C6H4ClNO3 (P21/c): theory against experiment

Volume. Measurements give 11.22 Å³/atom (293 K, diffraction). Calculations give 10.43 Å³/atom with r²SCAN+rVV10.